DFT results

Calculations on a (11-20) surface slab of Na2HCl (approximately 7 Å thick, {110} in cubic notation, with fluorine replacing the outermost chlorine) with LDA yield a calculated smallest valence-to-conduction band gap at the same k-point of 2.853 eV.

As measured, the (10-10) surface of Ru (P63/mmc) has a work function of 4.6 eV (single crystal, (10-10) face, recommended from several methods). With AM05, we obtain for the (10-10) surface of hcp Ru (P63/mmc) (11.6 Å film) a work function Φ of 4.56 eV.

With PBE+D3(BJ), we obtain for the (11-20) surface of Al4P3As (R3m) (3.9 Å film) (remark: doubtful: it includes the strain energy of another functional's geometry) a specific surface energy of 0.89 J m⁻².

Experimentally, ZrSSe (P-3m1) has a band gap of 1.46 eV (single crystal, n-type, approximate). With r²SCAN, we obtain for a sheet of ZrSSe (P-3m1) (4 layers) a calculated energy gap of 0.87 eV.

Calculations on LaLuY2O6 (Pm) with PBEsol yield a CBM effective mass of 1.11 mₑ.

With SevenNet-0+D3(BJ) (machine-learned potential), we obtain for the (110) surface plane of rock-salt strontia (Fm-3m) (thickness t = 7.2 Å) a specific surface energy of 1.26 J m⁻².

With PBEsol, we obtain for MgCdSi2As4 (I-4) (remark: doubtful) a one-third of the trace of the high-frequency dielectric tensor of 11.79 and a zero-frequency electronic refractive index (directional average) of 3.434.

With PBEsol, we obtain for the (0001) surface plane of LiFe6Ge4 (R-3m) (thickness t = 12.8 Å) (remark: doubtful) a magnetic moment of 0.96 Bohr magnetons per atom.

Calculations on a neutral Li interstitial defect (Li(i)) in ZnI2O6 (P3) (periodic cell with 27 atoms) with PBE+D3(BJ) yield a largest host-atom relaxation distance of 1.994 angstrom.

Calculations on the (100) surface plane of Cu2Zn (I4/mmm) (thickness t = 6.6 Å) with WC (remark: doubtful: it includes the strain energy of another functional's geometry) yield a specific surface energy of 1.68 J m⁻².

In experiments on Cd5SeTe4 (alloy, F-43m), the band gap is 1.43 eV (photoluminescence). With HSE06@PBE, we obtain for Cd5SeTe4 (Cm) a calculated energy gap of 1.03 eV.

With PBE+D3(BJ), we obtain for a neutral Nb interstitial in Nb2W2S7Se (P3m1) (36-atom cell, from the pure elements) an E_f of 1.48 eV.

With r²SCAN+D3(BJ), we obtain for Li5LaSi4 (P4/m) (remark: doubtful: it includes the strain energy of another functional's geometry) an energy of mixing ΔE_mix (reference states: La3Si2 and Li3Si2, both in space group P4/mbm) of 123.9 meV/atom.

Calculations on the (001) surface plane of C54 titanium disilicide (thickness t = 8.5 Å) with PBE (remark: doubtful: it includes the strain energy of another functional's geometry) yield a specific surface energy of 1.93 J m⁻².

When P3N5 (phase not stated) is measured, the formation enthalpy is -70.4 kcal/mol (from red P). With PBEsol, we obtain for gamma-triphosphorus pentanitride (remark: doubtful: it includes the strain energy of another functional's geometry) a formation energy of -0.42 eV/atom.

With PBEsol, we obtain for Lu2AlGaB8 (Amm2) an electronic density of states near the Fermi level (within about 0.4 eV) of 0.133 states/eV per atom.